{"compound": "Al2SeS", "system": "sheet, on the lattice of Ga2SeS", "method": "DFT (LDA)", "remark": "without LO-TO splitting", "highest zone-center phonon [cm-1]": 486}
{"compound": "AsNa3", "space_group": "Fm-3m", "method": "DFT-PBEsol", "lowest optical phonon at the zone centre (negative if imaginary) [cm⁻¹]": 90.00}
{"compound": "CoFeO6Y2", "space_group": "P21/c", "method": "PBE+U", "magnetic moment [μB/atom]": 0.5}
{"compound": "AlBi2O6Sc", "space_group": "R3", "method": "DFT-PBE", "volume [Å³/atom]": 14}
{"compound": "Bi2I2OS", "space_group": "P-4m2", "method": "r²SCAN+D4", "lowest optical phonon at the zone centre (negative if imaginary) [cm⁻¹]": -101.5}
{"compound": "Rb2MgZnF6", "space_group": "P4/mmm", "method": "PET-MAD-S 1.6+D3(BJ) (machine-learned potential)", "shear modulus (Hill average) [GPa]": 47.14, "Young's modulus (Hill average) [GPa]": 118.2, "elastic constant C11 [GPa]": 138.5, "elastic constant C12 [GPa]": 50.29, "elastic constant C13 [GPa]": 51.09, "elastic constant C33 [GPa]": 138.9}
{"compound": "H4N2SeZn", "space_group": "P21", "method": "PET-OMAD-S (machine-learned potential)", "lowest optical phonon at the zone centre (negative if imaginary) [cm⁻¹]": 57.39}
{"compound": "BiLiO3", "space_group": "R3", "method": "DFT-PBEsol", "formation energy [eV/atom]": -1.2}
{"compound": "As2Zn3", "space_group": "Pn-3m", "system": "at 1.5 GPa", "method": "DFT-PBEsol", "theoretical band gap [eV]": 0.0, "measured": "As2Zn3 (α) at ambient pressure: band gap 0.93 eV (298 K)"}
{"compound": "Pb6S3SeTe2", "space_group": "C2/m", "system": "+1% biaxial strain in the (100) plane", "method": "DFT-PBE", "electron effective mass [m_e]": 0.15}
{"compound": "O6RuSr2Zr", "space_group": "I4/m", "system": "+2% biaxial strain in the (001) plane, other dimensions held", "method": "DFT (LDA)", "density of states within about 0.2 eV of the Fermi level [states/eV per atom]": 0.319, "spin polarisation near the Fermi level [%]": -67.74, "largest spin moment on one atom [μB]": 1.389}
{"compound": "Al2CuNi", "space_group": "P4/mmm", "system": "+2% biaxial strain in the (001) plane, other dimensions held", "method": "TPSS", "density of states within about 0.2 eV of the Fermi level [states/eV per atom]": 0.254}
{"compound": "Se4SnZr", "space_group": "I-4", "method": "DFT-r2SCAN", "lattice constant a [Å]": 6.022, "lattice constant c [Å]": 10.90, "density [g/cm³]": 4.420, "mean distance to the nearest neighbour [Å]": 2.547, "shortest distance from Se to its first shell of neighbours [Å]": 2.547, "longest distance from Se to its first shell of neighbours [Å]": 2.550}
{"compound": "ordered WSe0.5Te1.5", "space_group": "P3m1", "method": "rev-vdW-DF2", "volume [Å³/atom]": 24}
{"compound": "O6Si2Ti", "space_group": "C2", "system": "-3.6% uniaxial strain along [010]", "method": "GLLB-SC", "hole mass (harmonic mean over directions) [m_e]": 3.082}
{"compound": "Hf2O6PbSr", "space_group": "Fm-3m", "method": "DFT-PBEsol", "density [g/cm³]": 8.997, "mean distance to the nearest neighbour [Å]": 2.221, "lattice constant a [Å]": 8.204, "mean distance from the Pb site to its 12 nearest neighbours [Å]": 2.900}
{"compound": "AgMg14Sb", "space_group": "P-6m2", "system": "-2% uniaxial strain along [0001]", "method": "DFT-PBEsol", "density of states within about 0.4 eV of the Fermi level [states/eV per atom]": 0.397, "uniaxial stress, positive in tension [GPa]": -1.610}
{"compound": "PtPdSi4", "space_group": "R-3m", "system": "+4.5% shear strain between [1-100] and [0001]", "method": "DFT-PBE", "remark": "doubtful", "energy relative to the unstrained cell [meV/atom]": -1.521}
{"compound": "Cd6HgTe7", "space_group": "R3m", "method": "DFT-PBE", "remark": "doubtful: the gap is so narrow that the bands may be inverted", "electron effective mass [m_e]": 0.03}
{"compound": "Chevrel-phase LiMo6Se8", "space_group": "R-3", "system": "-3% biaxial strain in the (0001) plane", "method": "PET-MAD-S 1.6 (machine-learned potential)", "energy relative to the unstrained cell [meV/atom]": 6.660, "mean in-plane stress, positive in tension [GPa]": -1.776}
{"compound": "AuCs2I6Tl", "space_group": "P4/mmm", "method": "PW91", "density of states within about 0.2 eV of the Fermi level [states/eV per atom]": 0.316}
{"compound": "ordered ZnS0.5Se0.25Te0.25", "space_group": "Pmm2", "system": "-2% biaxial strain in the (010) plane", "method": "MACE-MPA-0 (machine-learned potential)", "energy relative to the unstrained cell [meV/atom]": 6.091, "mean in-plane stress, positive in tension [GPa]": -2.111}
{"compound": "ordered Ge0.5Si0.5O2", "space_group": "C2", "system": "at 6 GPa", "method": "GW (G₀W₀@PBEsol)", "theoretical band gap [eV]": 7.2}
{"compound": "ordered Hf0.5Ti0.5O2", "space_group": "I-4m2", "system": "at 12 GPa", "method": "revPBE", "volume [Å³/atom]": 12}
{"compound": "Ta2Ag", "space_group": "I4/mcm", "method": "PET-OMat-S (machine-learned potential)", "formation energy [eV/atom]": 0.5}
{"compound": "Ba2ZrSnO6", "space_group": "P4/mmm", "method": "DFT-PBE", "electron effective mass [m_e]": 0.30}
{"compound": "CuGaSeTe", "space_group": "I212121", "method": "DFT-PBEsol", "shear modulus (Hill average) [GPa]": 28.04, "Young's modulus (Hill average) [GPa]": 73.17}
{"compound": "C2CrTi", "space_group": "R-3m", "system": "+0.75% biaxial strain in the (11-20) plane", "method": "DFT-PBEsol", "density of states within about 0.2 eV of the Fermi level [states/eV per atom]": 0.478, "mean Fermi velocity [10⁵ m/s]": 2.861, "energy relative to the unstrained cell [meV/atom]": 1.928, "mean in-plane stress, positive in tension [GPa]": 4.706}
{"compound": "GeHfO4", "space_group": "P4/nbm", "method": "DFT-PBEsol", "formation energy [eV/atom]": -2.7}
{"compound": "Cu", "system": "at 9 GPa", "method": "SevenNet-l3i5 (machine-learned potential)", "volume [Å³/atom]": 11, "measured": "Cu (Fm-3m) at ambient pressure: volume 11.81 Å³/atom (diffraction)"}
{"compound": "ordered GeS0.25Se0.25Te0.5", "space_group": "Pm", "method": "PET-MAD-S 1.6 (machine-learned potential)", "shear modulus (Hill average) [GPa]": 17.74, "Young's modulus (Hill average) [GPa]": 43.53, "Poisson's ratio (Hill average)": 0.227, "longitudinal speed of sound in a polycrystal [km/s]": 3.086, "transverse speed of sound in a polycrystal [km/s]": 1.834, "elastic Debye temperature [K]": 204.5}
{"compound": "CuVOTe", "space_group": "P4/nmm", "system": "-1% biaxial strain in the (001) plane", "method": "DFT-PBE", "magnetic moment [μB/atom]": 0.5}